First-principles data

In the lab, ZrAl3 (I4/mmm) shows a volume of 17.26 Å³/atom (diffraction).
Task: estimate the EAM (force field) result for D023 zirconium trialuminide (No. 139).
Answer: atomic volume 18.5 Å^3/atom